Calculated properties

Task: estimate the LDA result for MnSr3N3 (P6_3/m, no. 176).
Answer: total magnetic moment per atom 0.17 μB/atom

Task: estimate the LDA result for Pt2Mo (P6/mmm, no. 191) (remark: doubtful: it includes the strain energy of another functional's geometry).
Answer: formation energy from the elements -0.21 eV/atom

Q: What does r²SCAN give for Zn2Cu2Co2ZrHf (P-4m2, no. 115)?
A: The electronic density of states near the Fermi level (within about 0.2 eV) is 0.444 states/eV per atom, the spin polarization near the Fermi level is 10.21 % and the largest on-site spin moment is 1.501 Bohr magnetons.

Task: estimate the MACE-MPA-0 (machine-learned potential) result for Cr2VTa5 (I4/mmm, no. 139) ((110) biaxial strain, ε∥ = +4.5%, ε⊥ = 0).
Answer: strain-induced change in total energy 84.31 meV/atom and ⟨σ∥⟩ (tension positive) 16.53 GPa

Q: What does HSE06@PBE give for orthorhombic Sr2Si?
A: The calculated energy band gap is 0.87 eV.

Task: estimate the SCAN result for Pd2ZrBaSb2 (P-3m1, no. 164) (-1.5% biaxial strain parallel to (0001)).
Answer: calculated energy band gap 0.00 eV

Task: estimate the HSE06 result for TaBiSr2O6 (Fm-3m, no. 225).
Answer: effective mass of electrons 0.58 m0

Task: estimate the HSE06 result for Al2HfF8 (C2/m, no. 12) (using the HfGa2F8 cell parameters) (remark: doubtful).
Answer: effective mass of electrons 2.62 m0

Task: estimate the HISS result for SnNd2LaO (P4/mmm, no. 123) (remark: doubtful: the cells may be in different spin or electronic states, so their differences needn't come from the stated change).
Answer: total magnetic moment per atom 1.37 μB/atom

Q: What does r²SCAN give for TcBa2S4 (I4/mmm, no. 139)?
A: The theoretical density is 4.845 g/cc, the ⟨dNN⟩ is 2.616 Å, the cell length a is 4.622 Å, the c is 16.07 Å and the mean distance between the S site and its first-shell neighbors is 2.400 Å.

Task: estimate the optB88-vdW result for Ga2In2Se3Te3 (P2/m, no. 10).
Answer: calculated energy band gap 0.00 eV

Q: What does r²SCAN give for PbAlMn (P4/nmm, no. 129) (using the MnAlGe cell parameters)?
A: The electronic density of states near the Fermi level (within about 0.2 eV) is 0.426 states/eV per atom, the spin polarization near the Fermi level is -23.60 % and the largest on-site spin moment is 1.995 Bohr magnetons.

Task: estimate the TPSS result for Al4PAsSb2 (Amm2, no. 38) (at 1 gigapascals).
Answer: average volume per atom 25.3 Å3/atom

Experimentally, unstrained MoSe2 (P63/mmc) has a smallest direct gap of 1.54 eV (spectroscopic ellipsometry).
Task: estimate the LAK result for 3R-MoSe2 (uniaxial ε_[0001] = +2%, ε⊥ = 0).
Answer: calculated lowest direct bandgap 1.727 eV

As measured, GeTe (distorted rock-salt, R3m) has a refractive index of 6 (electronic part, low-frequency (long-wavelength) limit).
Task: estimate the r²SCAN+rVV10 result for orthorhombic GeTe (remark: doubtful: the k-mesh, or the interpolation on it, may be too coarse).
Answer: reflectance at 589 nm 68.42 %, refractive index n (λ = 589 nm) 4.147 and extinction coefficient k at 589 nm 5.103

Q: What does r²SCAN+rVV10 give for AlBNSb (P3m1, no. 156) (at 4 gigapascals)?
A: The change in cell volume is -4.574 %.